DFT results

Task: estimate the DFT (r2SCAN) result for CdSnGeZnSe4 (Pm) (remark: doubtful).
Answer: static dielectric constant 17.0

Q: What does DFT-PBEsol give for Ag2PbO2 (silver plumbite) (C2/c) (+2.4% biaxial strain in (010), no Poisson relaxation)?
A: The static dielectric constant is 13.9.

Task: estimate the DFT-PBEsol result for Al6NP5 (P3m1) (remark: doubtful).
Answer: static dielectric constant 13.7

Task: estimate the DFT (r2SCAN) result for LuCoH6 (R-3m) (ε_biax = +2.25% in the (0001) plane).
Answer: static dielectric constant 70.5

Q: What does DFT-PBEsol give for Sr2CdPbS4 (P2/m)?
A: The static dielectric constant is 26.7.

Task: estimate the DFT-PBEsol result for AgTlSnF6 (P312).
Answer: static dielectric constant 8.1

Task: estimate the DFT (r2SCAN) result for Mg2BiSbO6 (R-3).
Answer: static dielectric constant 25.8

As measured, unstrained BaSiO3 (P212121) has a static permittivity of 11.1 (polycrystal, 92.4% dense, Hakki-Coleman resonator).
Q: What does DFT (r2SCAN) give for 9R-barium metasilicate (-4.5% axial strain in the [1-100] direction)?
A: The static dielectric constant is 30.2.

Q: What does DFT (r2SCAN) give for KNa2ZnH5 (Immm) (-1% biaxial strain in the (001) plane)?
A: The static dielectric constant is 13.3.

Task: estimate the DFT (r2SCAN) result for Mg2Cd2SeTe3 (Amm2).
Answer: static dielectric constant 8.8

Task: estimate the DFT-PBEsol result for Cd2Si2P3Sb (C2) (remark: doubtful).
Answer: static dielectric constant 15.2

When unstrained GeO2 (phase not stated) is measured, the static permittivity is 7.44 (in the basal plane, 298 K, infrared).
Q: What does DFT (r2SCAN) give for alpha-quartz germanium dioxide (P3121) (+2.25% shear deformation between [1-100] and [11-20])?
A: The static dielectric constant is 5.9.

Task: estimate the DFT-PBEsol result for Au2AsPO8 (C2).
Answer: static dielectric constant 6.1

Q: What does DFT (r2SCAN) give for ordered Al1.5In0.5S3 (Cm) (ε_biax = +3% in the (001) plane)?
A: The static dielectric constant is 6.5.

Q: What does DFT-PBEsol give for Li3Lu2ScSe6 (P-31m)?
A: The static dielectric constant is 19.9.

Q: What does DFT-PBEsol give for AgAlGeSeS3 (P1)?
A: The static dielectric constant is 9.7.

Task: estimate the DFT-PBEsol result for Cs2YLuS4 (P-3m1) (cell parameters taken from Cs2LaLuS4).
Answer: static dielectric constant 14.0

Task: estimate the DFT (r2SCAN) result for CsIrTe2 (R-3m) (+0.75% axial strain in the [0001] direction).
Answer: static dielectric constant 13.3

Experimentally, unstrained Ta2O5 (phase not stated) has a static permittivity of 26 (approximate).
Q: What does DFT-PBEsol give for Ta2O5 (C2/m) (+1% biaxial strain in the (100) plane)?
A: The static dielectric constant is 15.4.

Q: What does r2SCAN+D3(BJ) give for YSeF (yttrium fluoroselenide) (P-6m2)?
A: The static dielectric constant is 16.3.

Q: What does DFT-PBEsol give for NaInO2 (sodium indate) (R-3m)?
A: The static dielectric constant is 10.7.

Task: estimate the DFT (r2SCAN) result for BaCa2P2 (P-3m1) (+3% axial strain in the [11-20] direction).
Answer: static dielectric constant 14.5

Task: estimate the DFT-PBEsol result for ordered Al0.5Ga1.5O3 (Pc).
Answer: static dielectric constant 15.7

Q: What does DFT (r2SCAN) give for CsAcF4 (P4/mmm) (ε = +3% along [001], all other strain components zero)?
A: The static dielectric constant is 7.9.